Computed values

Task: estimate the r2SCAN+D3(BJ) result for BrTe (space group C2/m) (+1.12% shear strain between [010] and [100]).
Answer: energy relative to the unstrained cell 0.178 meV/atom and shear stress 0.153 GPa

Q: What does r²SCAN give for the tin cadmium selenide SnCdSe2 (space group P3m1) (on the lattice of PbCdSe2) (remark: doubtful)?
A: The electron effective mass is 0.25 electron masses.

Q: What does PBEsol give for a 2D slab of B3GaN2P2?
A: The mean in-plane Young's modulus of the sheet is 186.8 N/m.

Q: What does r²SCAN give for HfNb2Si2C5 (space group R3m) (-4.5% biaxial strain in the (0001) plane, other dimensions held)?
A: The density of states within about 0.2 eV of the Fermi level is 0.372 states/eV per atom, the energy relative to the unstrained cell is 81.85 meV/atom and the mean in-plane stress, positive in tension is -24.44 GPa.

Q: What does PBEsol give for the potassium tantalum selenide KTaSe2 (space group P63/mmc)?
A: The shear modulus (Hill average) is 43.03 GPa, the Young's modulus (Hill average) is 106.2 GPa, the elastic constant C11 is 125.5 GPa, the elastic constant C12 is 39.64 GPa and the elastic constant C13 is 33.75 GPa.

Q: What does r2SCAN+D3(BJ)+SOC give for the barium vanadium iodide BaVI4 (space group P2/m)?
A: The magnetic moment is 0.50 μB per atom.

Q: What does PBEsol+D3(BJ) give for C2H6Zn (space group P21/c) (at 3 GPa)?
A: The volume is 7.4 Å³ per atom.

Task: estimate the LDA result for Cs2NaVI6 (space group P-3m1) (+4.5% shear strain between [1-100] and [0001]) (remark: doubtful: the average over energy may be far from the value at the Fermi level itself, and can even change the other way).
Answer: density of states within about 0.2 eV of the Fermi level 0.734 states/eV per atom

Q: What does HSE06+D3 give for Cl (space group Cmce) (+0.75% uniaxial strain along [100])?
A: The lattice constant a is 6.790 Å, the lattice constant b is 4.445 Å, the lattice constant c is 8.402 Å, the density is 1.857 g/cm³, the mean distance to the nearest neighbour is 1.971 Å and the shortest distance from Cl to its first shell of neighbours is 1.971 Å.
Measurements on Cl (Cmce) find a = 6.18, b = 4.417, c = 8.171 Å (55 K, diffraction, on the paper's own axes). Measurements on unstrained Cl2 (orthorhombic, Cmce) find a density of 2.09 g/cm³.

Q: What does PBEsol give for LaMgNO (space group Pca21)?
A: The lowest optical phonon at the zone centre (negative if imaginary) is 99.17 cm⁻¹.

Q: What does PET-OMat-S+D3(BJ) (machine-learned potential) give for ordered Hg0.2Zn0.8S (space group I-4)?
A: The elastic constant C44 is 41.59 GPa, the Poisson's ratio (Hill average) is 0.321, the longitudinal speed of sound in a polycrystal is 4.690 km/s, the transverse speed of sound in a polycrystal is 2.407 km/s and the elastic Debye temperature is 293.0 K.

Q: What does PBEsol give for stannite-type Cu2HgSe4Sn (+2% biaxial strain in the (001) plane, other dimensions held)?
A: The energy relative to the unstrained cell is 7.382 meV/atom and the mean in-plane stress, positive in tension is 2.440 GPa.

Task: estimate the r²SCAN result for the manganese iron magnesium nitride MnFe2MgN (space group P4/mmm) (-1% biaxial strain in the (001) plane) (remark: doubtful: it relaxed to a cell whose proportions differ from the given one's by over 8%).
Answer: density of states within about 0.2 eV of the Fermi level 0.447 states/eV per atom, spin polarisation near the Fermi level -74.50 %, largest spin moment on one atom 3.270 μB, orbital moment of the most magnetic element 0.010 μB, energy relative to the unstrained cell 2.964 meV/atom and mean in-plane stress, positive in tension -4.093 GPa

Q: What does revTPSS give for ordered SrZr0.5Ti0.5O3 (space group P4/mmm) (on the lattice of Ca2ZrTiO6) (remark: doubtful)?
A: The electron effective mass is 0.65 electron masses.

Q: What does r²SCAN give for Mn3ZnC2 (space group P63/mmc) (no spin)?
A: The density of states within about 0.4 eV of the Fermi level is 1.113 states/eV per atom and the energy relative to the ferromagnetic start is 699.4 meV per Mn atom.

Q: What does PBEsol give for TaAl intermetallic (space group Pm-3m)?
A: The formation energy is 0.10 eV per atom.
Experimentally, TaAl (phase not stated) has a formation enthalpy of -19.2 kcal/mol (298 K).

Task: estimate the PBEsol result for V2CrCo9 intermetallic (space group P4/mmm) (remark: without LO-TO splitting).
Answer: highest zone-center phonon 310 cm⁻¹

Q: What does SOGGA give for Cr7Ga intermetallic (space group I4/mmm) (remark: doubtful)?
A: The magnetic moment is 0.30 μB per atom.

Q: What does r2SCAN+SOC give for Hf2CrNi intermetallic (space group P4/mmm)?
A: The density of states within about 0.2 eV of the Fermi level is 0.821 states/eV per atom, the largest spin moment on one atom is 2.128 μB and the largest orbital moment on one atom, in size is 0.072 μB.

Task: estimate the PBEsol result for the silver indium antimonide AgInSb (space group I4mm).
Answer: formation energy 0.09 eV per atom

Task: estimate the r²SCAN result for the tantalum germanide Ta7Ge (space group Pm-3) (on the lattice of V7Ge).
Answer: Poisson's ratio (Hill average) 0.351, longitudinal speed of sound in a polycrystal 6.030 km/s, transverse speed of sound in a polycrystal 2.889 km/s and elastic Debye temperature 408.1 K

Task: estimate the vdW-DF result for LiZrPdIn intermetallic (space group P4/nmm).
Answer: formation energy -0.38 eV per atom

Q: What does PBEsol give for Sr12Si3GeO4 (space group Pm) (remark: doubtful: the gap is so narrow that the bands may be inverted)?
A: The electron effective mass is 0.11 electron masses.

Q: What does HSE06+D3(BJ) give for the thallium oxide Tl2O (space group R-3m)?
A: The calculated band gap is 1.04 eV.

Q: What does r²SCAN give for Pb3BeSSe3 (space group Cm)?
A: The transverse speed of sound in a polycrystal is 1.360 km/s and the elastic Debye temperature is 149.2 K.

Task: estimate the r²SCAN result for the lead magnesium selenide Pb3MgSe4 (space group R-3m) (-0.75% uniaxial strain along [1-100]).
Answer: hole mass (harmonic mean over directions) 0.176 m_e, energy relative to the unstrained cell 0.293 meV/atom and uniaxial stress, positive in tension -0.439 GPa

Task: estimate the SCAN+rVV10 result for AlN (space group F-43m) (at 12 GPa).
Answer: electron effective mass 0.37 electron masses

Q: What does PBEsol+DMFT give for ordered Fe5Sn0.5Si0.5 (space group C2/m)?
A: The largest lasting moment of a d shell in the paramagnet is 2.273 μB and the largest instantaneous moment of a d shell is 2.575 μB.

Task: estimate the WC result for the yttrium indium aluminum oxide YInAl2O6 (space group Cm).
Answer: volume 11.3 Å³ per atom

Task: estimate the vdW-DF-C09 result for ordered HgS0.6Se0.4 (space group Cm) (+2.4% uniaxial strain along [010]).
Answer: energy relative to the unstrained cell 1.507 meV/atom and uniaxial stress, positive in tension 0.738 GPa

Q: What does MACE-MPA-0 (machine-learned potential) give for Ga6IrSeTe (space group P-62c)?
A: The volume is 20.1 Å³ per atom.

Task: estimate the LDA result for C14F8S2 (space group P21/c) (remark: doubtful: it relaxed to a cell whose proportions differ from the given one's by over 8%).
Answer: volume 11.9 Å³ per atom